Computed values

We ran SevenNet-l3i5 (machine-learned potential) on Fe2CuCo2NiCdGa (#115) (superlattice with a 2 + 2 repeat) and found that its volume is 12.7 Å³ per atom. When Ti2Co2SiGe (#26) (superlattice with a 4 + 4 repeat) is calculated with LDA, the density of states N(E) averaged over approximately EF ± 0.4 eV is 0.777 states/eV per atom. We ran r2SCAN on rock-salt indium(II) selenide (#225) and found that its B0 is 57 GPa. As measured, it has a bulk modulus of 51.2 GPa (rock-salt, high-pressure phase, extrapolated to zero pressure, powder XRD). When Ni3Pd3Cd2 (P-3m1) (2 + 2 superlattice) is calculated with rev-vdW-DF2, the net magnetic moment μ is 0.22 μ_B/atom. When A15 Nb3Si (Pm-3n) is calculated with HSE06, the density of states N(E) averaged over approximately EF ± 0.4 eV is 0.827 states/eV per atom. When AgAuIn4 (#187) (superlattice with a 3 + 3 repeat) is calculated with HSE06, the volume is 22.9 Å³ per atom. We ran revTPSS on MgLa2N2 (#139) and found that its density of states N(E) averaged over approximately EF ± 0.4 eV is 0.366 states/eV per atom. When CsRbBr2Cl4 (#164) (superlattice with a 3 + 3 repeat) is calculated with PBEsol, the theoretical electronic band gap is 2.28 eV. We ran PBEsol on MoFe3Co (#8) and found that its average distance from Fe to its 14 nearest neighbors is 2.642 Å. We ran WC on WNi2 (#63) and found that its density of states N(E) averaged over approximately EF ± 0.4 eV is 0.696 states/eV per atom. When Ru2SiGe (#225) (superlattice with a 1 + 1 repeat) is calculated with PET-MAD-S 1.6 (machine-learned potential), the formation energy from the elements is -0.43 eV per atom. When Ga2BiSb (#115) (superlattice with a 1 + 1 repeat) is calculated with PBEsol+D3(BJ), the theoretical electronic band gap is 0.00 eV. We ran DD-RSH-CAM+SOC on zirconium titanate (#51) (superlattice with a 2 + 2 repeat) and found that its theoretical electronic band gap is 4.44 eV. Measurements on ZrTiO4 (alloy, Pbcn) find a band gap of 3.65 eV (diffuse reflectance at room temperature). When Ca2Pb2AsP (#99) is calculated with mBEEF, the volume is 28.3 Å³ per atom. When VSeS (#164) (superlattice with a 2 + 2 repeat) is calculated with r2SCAN+D3(BJ), the volume is 18.4 Å³ per atom. When Mn2Cu5Ni5 (#25) (superlattice with a 1 + 1 repeat) is calculated with r2SCAN+rVV10 (remark: not the ground state), the net magnetic moment μ is 0.84 μ_B/atom. We ran HSE06 on BaSrMg2P2H2 (#156) (superlattice with a 1 + 1 repeat) and found that its theoretical electronic band gap is 2.37 eV. We ran r2SCAN on Ta4ReWMn2 (#25) and found that its density of states N(E) averaged over approximately EF ± 0.4 eV is 0.446 states/eV per atom. We ran PBEsol on HfPtCo2Ni2 (#44) (superlattice with a 3 + 3 repeat) and found that its formation energy from the elements is -0.45 eV per atom. We ran r2SCAN on Cd2TeSSe4 (#12) (superlattice with a 2 + 2 repeat) and found that its theoretical electronic band gap is 0.00 eV. We ran r2SCAN on Mg4Ta2Pd3Pt3 (#51) (superlattice with a 2 + 2 repeat) and found that its mass per unit volume is 12.00 g/cm^3, its average nearest-neighbor distance is 2.740 Å, its average distance from Pt to its 12 nearest neighbors is 2.819 Å and its average distance from Pd to its 12 nearest neighbors is 2.822 Å. We ran r2SCAN+D3(BJ) on VWIr4 (P2/m) (1 + 1 superlattice) and found that its formation energy from the elements is -0.33 eV per atom. When Sc4SnGeS2 (#10) (superlattice with a 1 + 1 repeat) is calculated with PBEsol, the volume is 19.3 Å³ per atom. When Hf2Ti2PdCu (#35) (superlattice with a 2 + 2 repeat) is calculated with r2SCAN, the mass per unit volume is 9.940 g/cm^3, the average nearest-neighbor distance is 2.730 Å, the unit-cell edge length a is 4.341 Å, the unit cell dimension b is 11.10 Å, the unit-cell parameter c is 8.637 Å and the average distance from Hf to its 12 nearest neighbors is 2.983 Å. When Ti6WIr5 (#65) is calculated with r2SCAN, the density of states N(E) averaged over approximately EF ± 0.4 eV is 0.809 states/eV per atom. We ran MGGAC on Zr2WSiGe (#10) (superlattice with a 4 + 4 repeat) and found that its theoretical electronic band gap is 0.00 eV. We ran PBEsol+DMFT on RuO2 (P42/mnm) and found that its largest long-lived d-shell local moment in the paramagnetic state is 0.689 Bohr magnetons, its maximum short-time (τ = 0) d-shell moment is 1.673 Bohr magnetons and its effective mass enhancement is 1.722. We ran PBEsol on SiGeO4 (#4) (superlattice with a 2 + 2 repeat) (remark: doubtful) and found that its mh* (harmonic average over directions) is 2.728 m_e. When CsRbC2N2 (#7) (superlattice with a 2 + 2 repeat) is calculated with HSE06+BSE, the median photon energy hν for optical transitions is 9.779 eV. We ran r2SCAN on Ni6MnBi (#225) (superlattice with a 1 + 1 repeat) and found that its theoretical electronic band gap is 0.00 eV. When Mg2RuIrZn2 (#38) (superlattice with a 1 + 1 repeat) is calculated with r2SCAN, the net magnetic moment μ is 0.12 μ_B/atom. We ran AK13 on magnesium tin nitride (#8) and found that its CBM effective mass is 0.23 m_e.